DFT results

Measurements on SrTiO3 (I4/mcm) find a band gap of 3.26 eV (perovskite, single crystal, 3 K, optical absorption).
Q: What does DFT-LDA give for tetragonal STO?
A: The calculated smallest direct gap is 1.866 eV.